At the HSE06@PBE level, the (0 1 0) facet of indium aluminum phosphide (In₃AlP₄) [Cm] (10.3 Å film) shows an EA of 3.94 eV.
According to vdW-DF-cx, the (1 1 0) facet of C₃Ge₂Si₃ [Fmm2] (9.5 Å film) has an EA of 4.67 eV.
According to HSE06, the (11-20) facet of tin silicide (SnSi₃) [P3m1] (8.0 Å film, hydrogen-capped) has an EA of 2.93 eV.
At the HSE06@PBE level, the (1 1 0) facet of orthorhombic tridymite (silica) [C222₁] (4.4 Å film) shows an EA of 2.50 eV. Experimentally, SiO2 (phase not stated) has an electron affinity of 0.9 eV.
According to r2SCAN, the (0 1 0) facet of GeSi₃ [Pmc2₁] (13.4 Å film, hydrogen-capped) has an EA of 3.64 eV.
At the PBE0@PBE level, a (110) film of GaN (about 11 Å thick, with In for the outermost Ga) shows an EA of 3.93 eV.
At the HSE06 level, a sheet of triniobium octabromide (Nb₃Br₈) [R-3m] (2 layers) shows an EA of 4.29 eV.
At the PBE+D3 level, the (11-20) surface of PbCdS2 [R-3m] (8.0 Å film) shows an EA of 3.49 eV.
According to revPBE, the (0 1 0) facet of Ge₂STe [Cm] (10.1 Å film) has an EA of 3.84 eV.
According to PBEsol, the (010) surface of SnGeO4 [Cmmm] (6.6 Å film) has an EA of 6.38 eV.
According to PBE, a sheet of SnSSe (remark: doubtful) has an EA of 5.00 eV.
At the HSE06@PBE level, a sheet of HfSSe [Cm] (1 layer) shows an EA of 4.68 eV.
At the PBE0@PBE level, a sheet of palladium thiophosphate (Pd₃P₂S₈) [P-3m1] (2 layers) shows an EA of 4.15 eV.
At the revPBE+D3(BJ) level, the (101) surface of CaCdF4 [P4/mmm] (12.7 Å film) shows an EA of 3.68 eV.
According to r²SCAN+rVV10, a sheet of 2H-WS2 [P63/mmc] (1 layer) has an EA of 3.88 eV. When WS2 (R3m) is measured, the electron affinity is 3.62 eV (film, 1 layer, inverse photoemission with UPS).
According to SCAN, the (11-20) facet of GeSi₄Sn [P3m1] (6.1 Å film, hydrogen-capped) has an EA of 3.29 eV.
At the rVV10 level, a sheet of InGaSSe [P63mc] (4 layers) (remark: doubtful) shows an EA of 5.08 eV.
According to LDA, the (100) surface of ZnSiO3 [C2/m] (17.8 Å film) has an EA of 5.16 eV.
According to HSE06, the (010) surface of Ga2AlAsSb2 [Imm2] (8.6 Å film) has an EA of 3.69 eV.
At the AM05 level, the (100) surface of In2GaSb3 [Imm2] (4.5 Å film) shows an EA of 3.52 eV.
At the PBEsol level, the (0 1 0) facet of As₂Ga₃P [Imm2] (17.8 Å film) shows an EA of 4.16 eV.
At the PBEsol level, the (11-20) facet of GePbSn₂ [P3m1] (4.5 Å film) shows an EA of 4.35 eV.
At the PBE level, the (1 0 0) facet of magnesium zinc oxide (Mg₂Zn₃O₅) [C2/m] (13.6 Å film) shows an EA of 3.92 eV.
According to PBEsol, the (0 1 0) facet of gold(III) sulfide (Au₂S₃) [Fdd2] (10.6 Å film) has an EA of 4.92 eV.
According to HSE06@PBE, the (1 0 0) facet of In₂SSe [Pmn2₁] (6.1 Å film) has an EA of 4.52 eV.
At the HSEsol level, the (0 1 0) facet of hafnium oxide (HfO₂) [P2₁2₁2] (5.1 Å film) shows an EA of 1.60 eV. Experimentally, HfO2 (phase not stated) has an electron affinity of 2.7 eV.
At the HSEsol level, a sheet of GeSb₂SeTe₃ [R3m] (1 layer) (remark: doubtful) shows an EA of 4.20 eV.
At the HSE06@PBE level, the (0 0 1) facet of wolframite indium niobate (10.4 Å film) shows an EA of 3.69 eV.
At the PBE level, the (10-10) facet of aluminum gallium nitride (AlGaN₂) [R-3m] (4.3 Å film) shows an EA of 3.75 eV.
At the PBEsol level, the (100) surface of In2TeS [Pmn21] (6.4 Å film) shows an EA of 4.90 eV.
At the vdW-DF-cx level, a sheet of GeO₃Ti [R-3] (1 layer) shows an EA of 3.95 eV.
At the RPBE level, the (1 0 0) facet of barium strontium fluoride (BaSrF₄) [P4/nmm] (8.4 Å film) shows an EA of 0.97 eV.